Simulation summary

With HSE06, we obtain for the (11-20) surface of BaHfN2 [R3m] (3.6 Å film) a calculated Eg of 1.87 eV. Experimentally, bulk BaHfN2 (P4/nmm) has a band gap of 2.17 eV (polycrystal, optical absorption edge).
With r2SCAN, we obtain for the (11-20) facet of PtNi2CuAl6 [P3m1, no. 156] (t_film = 4.1 Å) a calculated Eg of 0.00 eV.
Calculations on the (11-20) facet of 9R-zinc sulfide [R3m, no. 160] (t_film = 3.8 Å) with HSE06 yield a calculated Eg of 4.17 eV. When bulk ZnS (cubic, F-43m) is measured, the band gap is 3.68 eV (298 K).
With PBEsol, we obtain for the (11-20) surface of KTiPBr [R3m] (7.5 Å film) (remark: doubtful: the gap is so narrow that the bands may be crossed or inverted) a calculated Eg of 0.06 eV.